Calculated properties

trigonal scandium sesquitelluride in P$\bar{3}$1c; r2SCAN; volume 30.6 Å³/atom; vs experiment: Sc2Te3 (Fddd): volume = 29.41 Å³/atom (298 K, diffraction)